Relaxed structures from a DFT study of interstitial Na in Sb2Se3 (Pnma)

They can include metastable forms and reference structures, such as a clean host or a free molecule. Learned potentials proposed many of the starting structures, and made any amorphous part.

A periodic cell (NaSb24Se36, charge +1), relaxed in r2SCAN+rVV10:
61
Lattice="0 0 -11.609 0 -11.9659 0 -12.0115 0 0" pbc="T T T"
Sb -4.495 -8.965 -11.296
Sb -4.28 -4.955 -11.178
Sb -4.283 -0.999 -11.18
Se -10.481 -9.002 -10.97
Se -10.418 -4.973 -10.986
Se -10.42 -1.067 -10.982
Se -6.778 -8.97 -10.122
Se -6.672 -4.975 -10.144
Se -6.674 -1.005 -10.145
Na -1.606 -8.981 -10.049
Sb -11.643 -3.019 -9.575
Sb -11.448 -11.098 -9.52
Sb -11.438 -6.899 -9.517
Se -3.541 -11.007 -9.385
Se -3.531 -6.927 -9.387
Se -3.463 -2.982 -9.378
Se -9.378 -10.989 -7.969
Se -9.374 -6.985 -7.963
Se -9.467 -3.006 -8.026
Sb -5.663 -10.939 -7.769
Sb -5.651 -6.938 -7.771
Sb -5.636 -2.956 -7.813
Se -0.57 -4.989 -7.305
Se -0.568 -0.997 -7.31
Se -0.586 -8.971 -7.234
Se -4.456 -8.938 -6.458
Se -4.478 -4.938 -6.423
Se -4.481 -0.963 -6.425
Sb -10.226 -4.968 -6.182
Sb -10.223 -1.048 -6.191
Sb -10.236 -8.994 -6.119
Sb -1.736 -10.962 -5.392
Sb -1.735 -6.957 -5.394
Sb -1.736 -2.978 -5.358
Se -7.537 -10.988 -5.19
Se -7.536 -7.016 -5.188
Se -7.543 -3.019 -5.199
Se -11.365 -10.978 -4.317
Se -11.365 -6.976 -4.316
Se -11.363 -2.99 -4.298
Sb -6.385 -8.998 -3.802
Sb -6.387 -5.003 -3.829
Sb -6.387 -1.032 -3.834
Se -2.508 -8.964 -3.615
Se -2.486 -4.956 -3.573
Se -2.483 -1.002 -3.569
Se -8.588 -8.983 -2.282
Se -8.579 -4.984 -2.291
Se -8.577 -1.008 -2.289
Sb -0.37 -8.939 -2.027
Sb -0.348 -4.956 -1.963
Sb -0.342 -0.968 -1.967
Se -5.425 -10.968 -1.503
Se -5.427 -6.98 -1.51
Se -5.377 -2.993 -1.541
Se -1.594 -10.924 -0.696
Se -1.596 -6.954 -0.69
Se -1.512 -2.954 -0.612
Sb -7.837 -11.002 -0.476
Sb -7.84 -6.98 -0.481
Sb -7.748 -3.007 -0.459

A periodic cell (NaSb24Se36, charge -1), relaxed in r2SCAN+rVV10:
61
Lattice="0 0 -11.609 0 -11.9659 0 -12.0115 0 0" pbc="T T T"
Sb -4.272 -4.994 -11.304
Sb -4.213 -1.12 -11.257
Se -10.321 -1.168 -11.157
Se -10.285 -9.012 -11.137
Sb -4.155 -8.982 -11.147
Se -10.398 -5.013 -10.942
Se -6.659 -5.047 -10.189
Se -6.562 -8.972 -10.141
Se -6.568 -1.173 -10.147
Sb -0.132 -10.451 -9.891
Na -8.471 -11.156 -9.797
Sb -11.869 -7.378 -9.753
Sb -11.58 -2.99 -9.809
Se -3.405 -11.035 -9.404
Se -3.435 -7.001 -9.398
Se -3.445 -3.053 -9.426
Se -9.635 -7.089 -7.988
Se -9.533 -2.909 -7.978
Sb -5.633 -6.973 -7.854
Sb -5.624 -3.02 -7.858
Sb -5.55 -10.982 -7.816
Se -10.005 -10.837 -7.742
Se -0.745 -4.964 -7.201
Se -0.798 -1.003 -7.067
Se -0.782 -8.859 -6.886
Se -4.407 -8.971 -6.487
Se -4.411 -5.003 -6.483
Se -4.406 -1.037 -6.488
Sb -10.331 -4.978 -6.337
Sb -10.405 -1 -6.111
Sb -10.335 -8.857 -6.019
Se -7.425 -11.079 -5.288
Se -7.481 -7.031 -5.257
Sb -1.815 -10.945 -5.224
Sb -1.836 -6.852 -5.224
Se -7.477 -3.104 -5.242
Sb -1.805 -2.948 -5.243
Se -11.421 -3.011 -4.196
Se -11.456 -10.966 -4.114
Se -11.472 -6.83 -4.099
Sb -6.241 -9.034 -4.009
Sb -6.205 -1.118 -3.964
Sb -6.312 -5.049 -3.84
Se -2.572 -8.897 -3.422
Se -2.516 -1.001 -3.384
Se -2.56 -4.907 -3.299
Se -8.473 -8.993 -2.466
Se -8.477 -1.086 -2.473
Se -8.52 -5.055 -2.3
Sb -0.308 -8.889 -2.084
Sb -0.31 -4.92 -1.873
Sb -0.242 -1.02 -1.912
Se -5.221 -11.014 -1.719
Se -5.31 -7.044 -1.542
Se -5.359 -3.045 -1.533
Sb -7.657 -11.017 -0.969
Se -1.505 -10.872 -0.645
Sb -7.68 -7.013 -0.467
Se -1.483 -6.989 -0.528
Sb -7.877 -3.033 -0.465
Se -1.514 -2.915 -0.476

A periodic cell (NaSb24Se36, charge +1), relaxed in r2SCAN+rVV10 with forces of up to 0.12 eV/Å left:
61
Lattice="0 0 -11.609 0 -11.9659 0 -12.0115 0 0" pbc="T T T"
Sb -4.275 -8.907 -11.179
Sb -4.278 -4.906 -11.196
Sb -4.276 -0.917 -11.203
Se -10.494 -9.022 -11.033
Se -10.508 -5.033 -11.013
Se -10.501 -1.055 -11.019
Se -6.66 -8.915 -10.117
Se -6.659 -4.934 -10.123
Se -6.663 -0.926 -10.138
Sb -11.676 -11.01 -9.68
Sb -11.69 -7.041 -9.686
Sb -11.679 -3.033 -9.634
Se -3.488 -10.893 -9.387
Se -3.478 -6.942 -9.39
Se -3.468 -2.906 -9.419
Se -9.494 -10.992 -8.138
Se -9.5 -7.029 -8.136
Se -9.484 -3.02 -8.122
Sb -5.638 -10.882 -7.781
Sb -5.636 -6.895 -7.814
Sb -5.639 -2.909 -7.843
Se -0.642 -8.996 -7.364
Se -0.59 -4.997 -7.341
Se -0.592 -1.014 -7.349
Se -4.416 -4.882 -6.511
Se -4.436 -0.924 -6.482
Se -4.501 -8.881 -6.422
Sb -10.273 -9.018 -6.305
Sb -10.192 -5.061 -6.317
Sb -10.195 -1.021 -6.316
Sb -1.528 -3.016 -5.522
Sb -1.73 -10.968 -5.419
Sb -1.724 -7.015 -5.422
Se -7.618 -10.902 -5.205
Se -7.613 -6.996 -5.222
Se -7.56 -2.968 -5.219
Se -11.354 -10.985 -4.38
Se -11.339 -7.011 -4.404
Se -11.245 -3.011 -4.37
Na -4.364 -3.048 -4.183
Sb -6.411 -8.951 -3.781
Sb -6.624 -5.065 -3.757
Sb -6.579 -0.879 -3.775
Se -2.498 -8.98 -3.615
Se -2.416 -5.033 -3.621
Se -2.446 -0.964 -3.617
Se -8.6 -8.919 -2.249
Se -8.687 -4.941 -2.19
Se -8.669 -0.951 -2.203
Sb -0.335 -8.953 -2.039
Sb -0.308 -4.965 -1.979
Sb -0.328 -0.969 -2.009
Se -5.436 -10.913 -1.548
Se -5.436 -6.917 -1.532
Se -5.423 -2.933 -1.437
Se -1.531 -10.929 -0.679
Se -1.531 -6.956 -0.673
Se -1.551 -2.969 -0.7
Sb -7.793 -10.901 -0.427
Sb -7.793 -6.966 -0.41
Sb -7.796 -2.933 -0.35

A periodic cell (NaSb24Se36, charge -1), relaxed in r2SCAN+rVV10:
61
Lattice="0 0 -11.609 0 -11.9659 0 -12.0115 0 0" pbc="T T T"
Sb -4.24 -9.05 -11.078
Sb -4.247 -1.094 -11.101
Sb -4.279 -5.074 -11.033
Se -10.484 -8.942 -10.94
Se -10.481 -1.036 -10.947
Se -10.59 -4.982 -10.849
Se -6.64 -9.059 -10.023
Se -6.645 -1.079 -10.048
Se -6.649 -5.066 -9.93
Sb -11.594 -10.971 -9.606
Sb -11.77 -6.992 -9.492
Sb -11.753 -2.958 -9.494
Se -3.459 -11.058 -9.303
Se -3.442 -7.08 -9.272
Se -3.437 -3.041 -9.281
Se -9.414 -10.94 -8.072
Se -9.542 -6.96 -8.018
Se -9.526 -2.962 -8.035
Sb -5.576 -11.029 -7.653
Sb -5.656 -7.078 -7.733
Sb -5.614 -3.014 -7.719
Se -0.896 -4.96 -7.416
Se -0.7 -8.974 -7.319
Se -0.652 -0.926 -7.299
Se -4.372 -9.052 -6.366
Sb -10.275 -8.953 -6.257
Se -4.624 -5.053 -6.306
Se -4.368 -1.052 -6.343
Sb -10.233 -0.988 -6.255
Sb -10.332 -4.979 -6.165
Se -7.607 -7.717 -5.473
Sb -1.701 -6.893 -5.466
Sb -1.679 -2.914 -5.423
Se -7.655 -2.52 -5.386
Sb -1.726 -10.889 -5.262
Se -7.41 -11.093 -5.016
Sb -7.75 -5.102 -4.473
Se -11.333 -6.955 -4.361
Se -11.309 -2.941 -4.334
Se -11.366 -10.931 -4.196
Sb -6.277 -9.11 -3.753
Sb -6.276 -1.096 -3.725
Se -2.29 -4.923 -3.599
Se -2.478 -8.9 -3.517
Se -2.475 -0.973 -3.512
Na -4.997 -5.121 -3.367
Se -8.483 -9.046 -2.182
Se -8.478 -1.101 -2.148
Sb -0.326 -8.896 -1.956
Se -8.865 -5.069 -2.043
Sb -0.312 -0.929 -1.969
Sb -0.239 -4.922 -1.767
Se -5.343 -11.049 -1.374
Se -5.384 -7.038 -1.32
Se -5.382 -3.105 -1.347
Se -1.495 -10.886 -0.607
Se -1.581 -6.895 -0.596
Se -1.55 -2.922 -0.598
Sb -7.73 -11.076 -0.337
Sb -7.784 -7.113 -0.337
Sb -7.767 -3.076 -0.319

A periodic cell (NaSb24Se36, charge +1), relaxed in r2SCAN+rVV10:
61
Lattice="0 0 -11.609 0 -11.9659 0 -12.0115 0 0" pbc="T T T"
Se -10.54 -9.003 -11.055
Sb -4.357 -9.023 -11.096
Se -10.541 -1.068 -11.057
Sb -4.347 -1.007 -11.095
Se -10.523 -5.035 -10.989
Sb -4.341 -5.008 -10.589
Se -6.73 -8.998 -10.04
Se -6.724 -1.047 -10.042
Se -6.795 -5.02 -9.881
Sb -11.68 -11.016 -9.696
Sb -11.711 -7.037 -9.639
Sb -11.71 -3.025 -9.637
Se -3.544 -10.996 -9.298
Se -3.517 -7.047 -9.131
Se -3.517 -2.978 -9.129
Se -9.487 -10.998 -8.183
Se -9.523 -7.023 -8.119
Se -9.524 -3.002 -8.117
Sb -5.728 -10.979 -7.69
Sb -5.769 -7.009 -7.588
Sb -5.775 -2.979 -7.581
Se -0.607 -9.04 -7.39
Se -0.613 -4.999 -7.388
Se -0.61 -0.959 -7.391
Sb -10.233 -9.036 -6.319
Se -4.538 -9.008 -6.327
Sb -10.256 -5.017 -6.3
Se -4.577 -4.983 -6.288
Sb -10.235 -0.992 -6.321
Se -4.538 -0.965 -6.326
Sb -1.672 -7.065 -5.553
Sb -1.673 -2.912 -5.544
Sb -1.761 -10.97 -5.372
Se -7.642 -11.038 -5.13
Se -7.625 -7.073 -5.12
Se -7.632 -3.04 -5.12
Se -11.321 -7.058 -4.453
Se -11.322 -2.951 -4.45
Se -11.379 -10.985 -4.358
Se -2.19 -4.992 -3.852
Sb -6.51 -5.054 -3.77
Sb -6.439 -9.056 -3.728
Sb -6.447 -1.043 -3.732
Se -2.522 -8.953 -3.631
Se -2.523 -1.022 -3.629
Se -8.632 -9.052 -2.187
Se -8.648 -5.03 -2.196
Se -8.629 -1.026 -2.177
Sb -0.385 -8.948 -2.037
Sb -0.188 -4.965 -1.99
Sb -0.387 -0.973 -2.035
Na -3.744 -5.027 -1.792
Se -5.511 -7.144 -1.475
Se -5.502 -2.912 -1.457
Se -5.408 -11.007 -1.381
Se -1.59 -10.938 -0.693
Se -1.562 -6.886 -0.719
Se -1.566 -3.035 -0.726
Sb -7.864 -7.081 -0.397
Sb -7.849 -3.032 -0.38
Sb -7.822 -11.04 -0.327

A periodic cell (NaSb24Se36, charge +1), relaxed in r2SCAN+rVV10 with forces of up to 0.19 eV/Å left:
61
Lattice="0 0 -11.609 0 -11.9659 0 -12.0115 0 0" pbc="T T T"
Sb -4.488 -4.963 -11.269
Sb -4.273 -8.96 -11.157
Sb -4.273 -0.962 -11.161
Se -10.411 -9.026 -10.981
Se -10.522 -4.996 -10.958
Se -10.432 -0.969 -10.972
Se -6.667 -8.973 -10.13
Se -6.775 -4.971 -10.1
Na -1.546 -5.038 -10.114
Se -6.66 -0.979 -10.115
Sb -11.633 -10.973 -9.565
Sb -11.43 -7.108 -9.488
Sb -11.47 -2.884 -9.485
Se -3.455 -10.947 -9.366
Se -3.533 -6.996 -9.369
Se -3.511 -2.945 -9.376
Se -9.456 -10.963 -8.016
Se -9.357 -6.987 -7.956
Se -9.382 -2.978 -7.962
Sb -5.625 -10.925 -7.789
Sb -5.632 -2.94 -7.762
Sb -5.653 -6.941 -7.739
Se -0.545 -8.956 -7.288
Se -0.538 -0.981 -7.305
Se -0.565 -4.966 -7.235
Se -4.462 -8.929 -6.407
Se -4.445 -4.941 -6.437
Se -4.458 -0.94 -6.414
Sb -10.203 -9.016 -6.163
Sb -10.201 -0.963 -6.166
Sb -10.219 -4.98 -6.105
Sb -1.717 -6.96 -5.389
Sb -1.723 -2.95 -5.382
Sb -1.728 -10.937 -5.336
Se -7.523 -10.983 -5.184
Se -7.52 -6.99 -5.17
Se -7.525 -3.018 -5.179
Se -11.35 -10.951 -4.284
Se -11.35 -6.97 -4.306
Se -11.348 -2.97 -4.316
Sb -6.37 -8.997 -3.808
Sb -6.381 -4.994 -3.776
Sb -6.383 -1.007 -3.802
Se -2.469 -8.967 -3.56
Se -2.495 -4.953 -3.619
Se -2.473 -0.95 -3.561
Se -8.562 -8.982 -2.271
Se -8.582 -4.983 -2.258
Se -8.575 -0.984 -2.273
Sb -0.325 -8.927 -1.959
Sb -0.365 -4.928 -2.015
Sb -0.34 -0.949 -1.934
Se -5.371 -10.965 -1.523
Se -5.423 -6.968 -1.489
Se -5.429 -2.977 -1.492
Se -1.609 -6.922 -0.72
Se -1.605 -2.939 -0.685
Se -1.512 -10.91 -0.608
Sb -7.827 -7.01 -0.454
Sb -7.838 -2.982 -0.455
Sb -7.743 -10.975 -0.437

A periodic cell (NaSb48Se72, charge +1), relaxed in r2SCAN+rVV10:
121
Lattice="0 11.9659 11.609 0 11.9659 -11.609 -12.0115 0 11.609" pbc="T T T"
Se -0.64 10.966 -7.308
Se -0.656 14.957 -7.3
Sb -1.742 8.98 -5.356
Sb -1.758 12.964 -5.382
Sb -6.369 10.942 -3.84
Se -2.536 10.959 -3.559
Se -2.547 14.959 -3.584
Se -2.521 6.979 -3.548
Se -8.544 10.941 -2.272
Sb -0.355 2.991 -1.976
Sb -0.354 6.99 -1.968
Sb -0.368 10.974 -1.996
Sb -0.379 14.958 -2.037
Sb -0.367 18.942 -1.996
Se -5.368 8.963 -1.514
Se -5.423 12.955 -1.502
Se -5.422 16.962 -1.502
Se -1.585 12.975 -0.676
Se -1.585 16.944 -0.677
Se -1.542 4.989 -0.631
Se -1.528 8.984 -0.617
Se -1.528 20.932 -0.617
Sb -7.827 12.938 -0.465
Sb -7.745 8.95 -0.45
Sb -4.491 14.961 0.301
Sb -4.26 6.98 0.436
Sb -4.276 10.945 0.433
Sb -4.275 18.98 0.434
Se -10.48 10.981 0.633
Se -6.64 6.978 1.49
Se -6.667 10.965 1.468
Se -6.772 14.959 1.482
Na -1.615 14.955 1.591
Sb -11.676 12.969 1.983
Se -3.468 4.994 2.246
Se -3.48 8.981 2.243
Se -3.563 12.932 2.222
Se -3.562 16.986 2.22
Se -3.477 20.94 2.243
Se -9.495 12.976 3.547
Se -9.493 16.939 3.545
Se -9.475 8.995 3.567
Sb -5.634 4.997 3.808
Sb -5.655 8.988 3.805
Sb -5.684 12.97 3.842
Sb -5.681 16.96 3.84
Sb -5.653 20.938 3.803
Se -0.641 6.986 4.301
Se -0.595 10.974 4.312
Se -0.596 18.944 4.316
Se -0.588 14.959 4.367
Se -4.47 2.995 5.176
Se -4.472 7.001 5.174
Se -4.484 10.981 5.181
Se -4.463 14.961 5.155
Se -4.48 18.941 5.182
Se -4.472 22.92 5.174
Sb -10.247 7.035 5.422
Sb -10.266 10.994 5.356
Sb -10.28 14.957 5.363
Sb -10.266 18.919 5.354
Sb -1.756 4.988 6.225
Sb -1.744 8.975 6.253
Sb -1.737 12.961 6.258
Sb -1.736 16.961 6.262
Se -7.531 0.995 6.431
Se -7.531 4.988 6.431
Se -7.541 8.989 6.421
Se -7.547 12.974 6.428
Se -7.547 16.94 6.428
Se -7.542 20.925 6.421
Se -11.354 4.993 7.312
Se -11.37 8.991 7.312
Se -11.392 12.967 7.295
Se -11.392 16.951 7.295
Sb -6.367 2.988 7.796
Sb -6.369 7 7.77
Sb -6.361 10.981 7.79
Sb -6.361 14.954 7.798
Sb -6.363 18.926 7.79
Se -2.533 6.994 8.047
Se -2.522 10.974 8.06
Se -2.525 14.958 8.053
Se -8.568 2.99 9.333
Se -8.544 7.006 9.337
Se -8.534 10.989 9.349
Se -8.536 18.922 9.349
Se -8.535 14.956 9.352
Sb -0.355 10.958 9.64
Se -5.368 8.988 10.095
Se -5.36 12.968 10.112
Se -5.362 16.949 10.111
Se -1.543 12.96 10.977
Sb -7.827 5.003 11.142
Sb -7.744 8.99 11.16
Sb -7.747 12.971 11.159
Sb -7.748 16.936 11.161
Sb -4.259 10.98 12.045
Sb -4.265 14.964 12.046
Se -10.495 2.993 12.232
Se -10.48 6.971 12.241
Se -10.423 10.917 12.222
Se -10.424 19.002 12.221
Se -10.462 14.96 12.251
Se -6.666 6.985 13.077
Se -6.639 10.973 13.099
Se -6.64 14.958 13.112
Sb -11.676 4.984 13.593
Sb -11.651 8.953 13.616
Sb -11.651 20.966 13.616
Sb -11.43 12.857 13.688
Sb -11.43 17.061 13.686
Se -3.468 12.963 13.854
Se -9.474 8.954 15.176
Se -9.354 12.944 15.245
Se -9.355 16.973 15.245
Sb -5.633 12.966 15.416
Sb -10.248 10.913 17.029
Sb -10.237 14.957 17.071
Se -11.37 8.96 18.918
Se -11.355 12.959 18.919

A periodic cell (NaSb48Se72, charge -1), relaxed in r2SCAN+rVV10:
121
Lattice="0 11.9659 11.609 0 11.9659 -11.609 -12.0115 0 11.609" pbc="T T T"
Se -0.697 10.976 -7.374
Se -0.591 14.933 -7.31
Sb -1.735 8.941 -5.505
Sb -1.725 12.959 -5.313
Sb -6.322 10.795 -3.774
Se -2.563 6.978 -3.639
Se -2.527 10.97 -3.574
Se -2.492 14.985 -3.544
Se -8.477 10.838 -2.17
Sb -0.377 2.98 -2.015
Sb -0.428 6.971 -2.042
Sb -0.372 10.954 -2.014
Sb -0.315 14.948 -1.986
Sb -0.178 18.936 -1.803
Se -5.402 16.874 -1.55
Se -5.339 12.829 -1.412
Se -5.305 8.892 -1.346
Se -1.555 4.973 -0.642
Se -1.552 8.971 -0.637
Se -1.508 12.969 -0.629
Se -1.516 16.97 -0.622
Se -1.516 20.904 -0.624
Sb -7.734 12.869 -0.384
Sb -7.695 8.909 -0.319
Sb -4.264 14.904 0.415
Sb -4.318 18.897 0.4
Sb -4.219 10.916 0.493
Sb -4.18 6.938 0.589
Se -10.48 10.935 0.64
Se -6.671 14.947 1.435
Se -6.589 10.924 1.594
Se -6.562 6.94 1.67
Sb -11.6 12.953 1.978
Se -3.528 16.934 2.21
Se -3.528 20.887 2.206
Se -3.37 4.919 2.347
Se -3.381 8.966 2.35
Se -3.471 13.003 2.262
Se -9.424 12.939 3.523
Se -9.452 16.927 3.54
Se -9.483 8.963 3.566
Sb -5.688 16.939 3.778
Sb -5.679 20.891 3.779
Sb -5.576 4.902 3.86
Sb -5.582 8.992 3.873
Sb -5.619 12.982 3.854
Se -0.949 18.941 4.136
Se -0.719 14.932 4.238
Se -0.591 6.969 4.282
Se -0.601 10.984 4.296
Se -4.378 2.841 5.191
Se -4.475 6.944 5.25
Se -4.382 11.045 5.193
Se -4.468 15.013 5.185
Se -4.554 18.911 5.181
Se -4.463 22.809 5.189
Sb -10.277 10.945 5.315
Sb -10.22 18.948 5.338
Sb -10.344 6.967 5.409
Sb -10.231 14.941 5.36
Sb -1.743 16.995 6.088
Se -7.619 4.271 6.16
Sb -1.649 4.965 6.208
Sb -1.654 8.99 6.208
Se -7.622 9.594 6.179
Sb -1.737 12.977 6.289
Se -7.501 13.12 6.476
Se -7.568 16.968 6.468
Se -7.565 20.845 6.471
Sb -7.706 6.934 7.001
Se -11.395 4.995 7.245
Se -11.386 8.963 7.255
Se -11.353 12.965 7.345
Se -11.279 16.927 7.255
Sb -6.301 2.736 7.771
Sb -6.293 11.133 7.777
Sb -6.325 15.046 7.833
Sb -6.351 18.902 7.814
Se -2.234 6.975 8.026
Se -2.53 14.953 8.031
Na -4.966 6.933 8.124
Se -2.492 10.923 8.061
Se -8.488 2.836 9.354
Se -8.898 6.939 9.354
Se -8.489 11.047 9.351
Se -8.478 15.005 9.436
Se -8.473 18.905 9.468
Sb -0.319 10.955 9.618
Se -5.405 8.974 10.051
Se -5.34 13.024 10.192
Se -5.306 16.953 10.258
Se -1.507 12.942 10.979
Sb -7.777 4.897 11.087
Sb -7.777 8.966 11.081
Sb -7.733 12.955 11.224
Sb -7.696 16.922 11.286
Sb -4.26 10.937 12.021
Sb -4.215 14.932 12.097
Se -10.451 2.991 12.205
Se -10.498 6.976 12.244
Se -10.453 10.955 12.21
Se -10.481 14.983 12.252
Se -10.485 18.936 12.319
Se -6.702 6.945 13.043
Se -6.668 10.897 13.037
Se -6.584 14.924 13.204
Sb -11.632 4.968 13.593
Sb -11.638 8.982 13.597
Sb -11.606 12.967 13.585
Sb -11.705 16.953 13.686
Sb -11.695 20.939 13.691
Se -3.465 12.848 13.863
Se -9.445 8.985 15.142
Se -9.432 12.974 15.138
Se -9.491 16.952 15.181
Sb -5.609 12.879 15.456
Sb -10.292 14.967 16.924
Sb -10.24 10.967 16.963
Se -7.502 12.717 18.085
Se -11.285 8.986 18.869
Se -11.364 12.945 18.946

A periodic cell (NaSb48Se72, charge +1), relaxed in r2SCAN+rVV10:
121
Lattice="0 11.9659 11.609 0 11.9659 -11.609 -12.0115 0 11.609" pbc="T T T"
Se -0.642 10.966 -7.292
Se -0.634 14.944 -7.314
Sb -1.748 8.984 -5.353
Sb -1.743 12.961 -5.359
Sb -6.351 10.969 -3.814
Se -2.512 14.971 -3.558
Se -2.536 6.986 -3.544
Se -2.533 10.985 -3.548
Se -8.525 10.975 -2.249
Sb -0.349 2.988 -1.99
Sb -0.366 6.985 -1.984
Sb -0.364 10.982 -1.986
Sb -0.343 14.971 -1.986
Sb -0.309 18.948 -1.953
Se -5.354 8.991 -1.495
Se -5.371 12.986 -1.502
Se -5.409 16.977 -1.482
Se -1.534 4.979 -0.622
Se -1.533 8.988 -0.617
Se -1.534 12.991 -0.623
Se -1.522 16.97 -0.62
Se -1.542 20.94 -0.648
Sb -7.738 8.987 -0.437
Sb -7.754 12.958 -0.444
Sb -4.245 7.011 0.432
Sb -4.251 10.991 0.425
Sb -4.261 14.978 0.445
Sb -4.26 18.962 0.468
Se -10.466 10.959 0.627
Se -6.622 7 1.5
Se -6.628 10.991 1.49
Se -6.641 14.961 1.508
Sb -11.657 12.952 1.982
Se -3.46 9.005 2.231
Se -3.474 12.991 2.244
Se -3.467 5.005 2.255
Se -3.478 16.962 2.262
Se -3.468 20.957 2.256
Se -9.483 12.953 3.541
Se -9.466 16.933 3.527
Se -9.49 8.976 3.556
Sb -5.626 5.025 3.822
Sb -5.622 9.011 3.786
Sb -5.63 12.989 3.817
Sb -5.639 16.974 3.844
Sb -5.635 20.968 3.84
Se -0.578 6.972 4.3
Se -0.582 10.986 4.305
Se -0.641 14.978 4.307
Se -0.644 18.959 4.322
Se -4.417 7.03 5.146
Se -4.472 3.028 5.201
Se -4.427 10.987 5.152
Se -4.474 14.972 5.196
Se -4.459 18.964 5.189
Se -4.458 22.961 5.193
Sb -10.266 14.947 5.349
Sb -10.189 18.921 5.34
Sb -10.269 6.99 5.364
Sb -10.266 10.966 5.358
Sb -1.515 8.97 6.117
Sb -1.715 4.954 6.231
Sb -1.727 12.996 6.24
Sb -1.749 16.97 6.256
Se -7.537 1.001 6.442
Se -7.597 4.946 6.422
Se -7.598 13.03 6.427
Se -7.537 16.962 6.442
Se -7.52 20.943 6.43
Se -7.569 8.993 6.458
Se -11.379 4.993 7.305
Se -11.379 8.983 7.304
Se -11.371 12.97 7.294
Se -11.34 16.948 7.274
Na -4.372 8.951 7.456
Sb -6.367 2.975 7.819
Sb -6.367 14.985 7.82
Sb -6.35 18.95 7.797
Sb -6.601 6.884 7.892
Sb -6.58 11.082 7.88
Se -2.427 6.945 8.028
Se -2.442 11.003 8.032
Se -2.521 14.957 8.054
Se -8.545 2.999 9.377
Se -8.539 14.987 9.386
Se -8.52 18.964 9.367
Se -8.667 6.985 9.459
Se -8.649 11.008 9.461
Sb -0.317 10.969 9.648
Se -5.394 12.981 10.139
Se -5.36 16.966 10.123
Se -5.408 9 10.202
Se -1.523 12.955 10.989
Sb -7.77 4.952 11.228
Sb -7.759 13.03 11.231
Sb -7.744 16.983 11.179
Sb -7.773 8.997 11.293
Sb -4.253 11.006 12.08
Sb -4.252 14.986 12.067
Se -10.472 2.977 12.227
Se -10.486 6.98 12.247
Se -10.485 10.985 12.249
Se -10.469 14.981 12.235
Se -10.466 18.956 12.241
Se -6.652 6.992 13.128
Se -6.648 10.991 13.127
Se -6.632 14.994 13.135
Sb -11.647 4.963 13.575
Sb -11.65 8.984 13.601
Sb -11.647 13.002 13.585
Sb -11.658 16.972 13.6
Sb -11.658 20.945 13.604
Se -3.47 12.988 13.882
Se -9.458 8.982 15.15
Se -9.472 12.993 15.15
Se -9.485 16.969 15.162
Sb -5.637 12.999 15.459
Sb -10.195 10.995 16.956
Sb -10.274 14.975 16.971
Se -11.232 8.975 18.899
Se -11.353 12.975 18.895

A periodic cell (NaSb24Se36, charge +1), relaxed in r2SCAN+rVV10:
61
Lattice="0 0 -11.609 0 -11.9659 0 -12.0115 0 0" pbc="T T T"
Sb -4.021 -8.946 -11.357
Sb -4.235 -4.951 -11.217
Sb -4.241 -1.001 -11.227
Se -10.495 -5.007 -10.931
Se -10.498 -1.04 -10.923
Se -10.405 -8.996 -10.777
Se -6.41 -9.004 -10.404
Se -6.6 -5.003 -10.122
Se -6.605 -0.991 -10.123
Sb -11.727 -11.011 -9.567
Sb -11.743 -6.98 -9.587
Sb -11.702 -3.017 -9.594
Se -3.373 -10.95 -9.441
Se -3.38 -6.998 -9.431
Se -3.441 -2.987 -9.391
Na -8.252 -8.935 -8.575
Se -9.58 -2.99 -7.958
Se -9.654 -11.117 -7.906
Sb -5.494 -10.956 -7.859
Se -9.686 -6.808 -7.901
Sb -5.636 -2.965 -7.884
Sb -5.505 -6.958 -7.842
Se -0.736 -8.962 -7.216
Se -0.719 -1.007 -7.171
Se -0.73 -4.926 -7.15
Se -4.447 -4.968 -6.472
Se -4.449 -0.971 -6.468
Se -4.401 -8.953 -6.416
Sb -10.355 -4.897 -6.093
Sb -10.35 -1.07 -6.107
Sb -10.444 -8.958 -6.044
Sb -1.826 -10.964 -5.296
Sb -1.834 -6.912 -5.303
Se -7.541 -3.037 -5.251
Sb -1.855 -2.949 -5.279
Se -7.55 -11.001 -5.23
Se -7.544 -7.026 -5.235
Se -11.435 -10.944 -4.237
Se -11.442 -6.973 -4.241
Se -11.481 -2.972 -4.2
Sb -6.364 -9.013 -3.897
Sb -6.387 -5.019 -3.879
Sb -6.395 -1.03 -3.875
Se -2.519 -8.949 -3.471
Se -2.552 -4.971 -3.459
Se -2.556 -0.947 -3.445
Se -8.535 -8.989 -2.292
Se -8.539 -4.994 -2.28
Se -8.549 -1.033 -2.279
Sb -0.319 -8.932 -2.018
Sb -0.353 -4.928 -1.912
Sb -0.347 -0.963 -1.912
Se -5.308 -11.013 -1.597
Se -5.292 -6.959 -1.588
Se -5.354 -3.004 -1.516
Se -1.472 -10.899 -0.573
Se -1.482 -6.954 -0.581
Se -1.555 -2.944 -0.577
Sb -7.687 -10.988 -0.533
Sb -7.675 -7.015 -0.533
Sb -7.737 -3.018 -0.465
